First-principles data

1. Ag₂AlBaS₄ (I222): r2SCAN+SOC volume per atom 22.9 Å³/atom
2. CaHg₂Sn₂Sr (P3m1): HSE12s lowest zone-center optical phonon frequency (negative if imaginary) 52.21 cm⁻¹
3. O₃Sc₂ (C2/m): MACE-MPA-0 (machine-learned potential) volume per atom 12.4 Å³/atom [lab value: O3Sc2 (Ia-3): volume 11.80 Å³/atom (diffraction)]
4. B₂Eu (I4/mmm): DFT-HSE06 (remark: not the ground state) formation enthalpy 0.98 eV atom⁻¹